First-principles data

- MgSnN2 [I-42d]: B1WC computed E_g (direct) 2.100 eV [experimental value: MgSnN2 (alloy, Fm-3m): band gap 2.3 eV]
- rutile SnO2 [P42/mnm]: r²SCAN+rVV10 volume 12.0 Å³ per atom [experimental value: volume 11.91 Å³/atom (diffraction)]
- Fe2AgIO6 [R3]: MVS net spin moment 0.00 μ_B/atom
- Zn4Ca3BaGe4 [C2/m]: DFT-PBEsol (remark: without LO-TO splitting) highest optical phonon frequency at Γ 235 1/cm